1. Bi2Ga4O9 [Pbam, orthorhombic]: HSE06 calculated band gap Eg 4.2 eV [experimental value: band gap = 2.75 eV (powder)]
2. NaLi2Ru6O12 [P-6, hexagonal]: HSE06 calculated band gap Eg 0.0 eV
3. AgScSnSeS2 [Cmcm, orthorhombic]: HSE06 calculated band gap Eg 1.3 eV
4. Pd2Ge [Pnma, orthorhombic]: HSE06 calculated band gap Eg 0.0 eV
5. MnFe3Sb2(PO4)6 [P1, triclinic]: HSE06 calculated band gap Eg 3.4 eV
6. AgFe3(SO4)2(OH)6 [R-3m, rhombohedral]: r2SCAN+U calculated band gap Eg 2.3 eV
7. Ca4PI5 [C2/m, monoclinic]: HSE06 calculated band gap Eg 2.9 eV
8. Mg5O(OH)8 [P-3m1]: HSE06 calculated band gap Eg 5.8 eV
9. Al6Ge5 [R-3c, rhombohedral]: HSE06 calculated band gap Eg 0.8 eV
10. AgCrGeSe3 [Cmcm, orthorhombic]: HSE06 calculated band gap Eg 1.3 eV
11. CaRhP [P21/c]: HSE06 calculated band gap Eg 0.0 eV
12. Ba5PbI4 [I4/m, tetragonal]: HSE06 calculated band gap Eg 0.0 eV
13. chromium pentafluoride [Pnma, orthorhombic]: HSE06 calculated band gap Eg 3.1 eV
14. KLiPdF6 [P312, trigonal]: HSE06 calculated band gap Eg 4.6 eV
15. Ta2Pd9Zn [P4/mmm, tetragonal]: r2SCAN calculated band gap Eg 0.0 eV
16. Cd2GeSe4 [I-4]: r2SCAN+rVV10 calculated band gap Eg 1.4 eV
17. KNiPuS3 [Cmcm, orthorhombic]: r2SCAN calculated band gap Eg 0.1 eV
18. CuAg3Au4 [I4/mmm, tetragonal]: r2SCAN calculated band gap Eg 0.0 eV
19. römerite (Fe3(SO4)4·14H2O): HSE06 calculated band gap Eg 0.3 eV
20. Ba2Al2S5 [C2/c, monoclinic]: HSE06 calculated band gap Eg 4.2 eV
21. C14H26CuO20S2 [P-1]: HSE06 calculated band gap Eg 3.5 eV
22. YMoB4 [Pbam, orthorhombic]: HSE06 calculated band gap Eg 0.5 eV [experimental value: band gap = 0.28 eV (resistivity vs temperature)]
23. K2HgSe2 [C2/m]: HSE06 calculated band gap Eg 2.6 eV
24. manganese dioxide [R-3m, rhombohedral]: HSE06 calculated band gap Eg 3.3 eV [experimental value: MnO2 (P42/mnm): band gap = 0.26 eV (powder)]
25. CaSi(PO4)2 [P-3]: HSE06 calculated band gap Eg 7.9 eV
26. C3H10N2O3 [P21/c]: r2SCAN+rVV10 calculated band gap Eg 5.6 eV
27. Ni5ZnS [P4/mmm, tetragonal]: HSE06 calculated band gap Eg 0.0 eV
28. gallium(II) sulfide [C2/m, monoclinic]: HSE06 calculated band gap Eg 2.7 eV [experimental value: GaS (P63/mmc): band gap = 2.5 eV]
29. K2Li3IrO6 [C2/m, monoclinic]: HSE06 calculated band gap Eg 1.2 eV
30. NbSbO4 [Pnna, orthorhombic]: HSE06 calculated band gap Eg 3.6 eV [experimental value: NbSbO4 (Pna21): band gap = 3.1 eV (powder)]
31. K2PmDyS4 [P2/m]: r2SCAN+rVV10 (remark: 4f levels left out) calculated band gap Eg 2.5 eV
32. Y8Mg2In [C2/m, monoclinic]: r2SCAN calculated band gap Eg 0.0 eV